First-principles data

According to revTPSS, Al1 Ni2 Pd1 (P4/mmm) (at 5 GPa) has a density of states within about 0.2 eV of the Fermi energy of 0.722 states/eV per atom, an average Fermi velocity of 2.947 10⁵ m/s, a spin polarization ratio near the Fermi energy of -53.91 % and a maximum local spin moment of 0.348 Bohr magnetons.
At the r2SCAN level, tetragonal Mn3Ga (uniaxial strain ε = -2% along [001]) shows a lattice parameter a of 3.840 Å, a cell length c of 7.166 Å, a density of 7.372 g/cm3, a mean nearest-neighbour (NN) spacing of 2.626 Å, a shortest Ga nearest-neighbour distance of 2.626 Å and a maximum first-shell Ga–neighbour separation r_max of 2.715 Å. In experiments on unstrained Mn3Ga (I4/mmm), a = 3.909, c = 7.098 Å (300 K, powder XRD). In experiments on unstrained Mn3Ga (tetragonal, I4/mmm), the density is 7184 kg/m³ (300 K, from X-ray cell).